Simulation summary

According to r2SCAN meta-GGA, Al3Ag7 (C2/m) has a volume of 17 Å³ per atom.

At the r2SCAN meta-GGA level, CaAg6Sb2 (P4/mmm) shows a formation energy of -0.2 eV per atom.

At the PBE0 level, LuYO3 (Pnma) (+1.5% biaxial strain in the (100) plane) shows a computed smallest direct gap of 6.602 eV.

According to HSE06+BSE, filled beta-cristobalite-type CsTaN2 (Fd-3m) has a reflectance at 589 nm of 23.74 % and a refractive index at 589 nm of 2.900.

At the revTPSS level, Ga3InN3Sb (Cm) (+2.4% biaxial strain in the (001) plane) (remark: doubtful) shows a density of states within about 0.2 eV of the Fermi level of 0.149 states/eV per atom.

According to r2SCAN meta-GGA, IrPd5Si3 (I-4m2) has a bulk modulus of 190 GPa.

At the PBE0@PBE level, Al3Ga2InN6 (P3m1) (-1.5% biaxial strain in the (0001) plane) shows a computed band gap of 2.9 eV.

According to HSE06 hybrid DFT, chalcopyrite InAgSe2 (I-42d) has a volume of 28 Å³ per atom. In experiments on it, the volume is 27.00 Å³/atom (diffraction).

According to AM05, In2Al4As5Bi (P3m1) (-0.75% biaxial strain in the (0001) plane) has an energy relative to the unstrained cell of 1.205 meV/atom and a mean in-plane stress, positive in tension of -0.978 GPa.

According to DFT (PBEsol), Zn6FePtBa2 (Fm-3m) (at 8 GPa) has a density of states within about 0.2 eV of the Fermi level of 0.483 states/eV per atom.

According to SevenNet-0 (machine-learned potential), CsRb4H5 (R-3m) has a volume of 29 Å³ per atom.

At the DD-RSH-CAM level, C2H2N4O12 (P21/c) (-1.2% biaxial strain in the (010) plane) shows a computed band gap of 9.3 eV.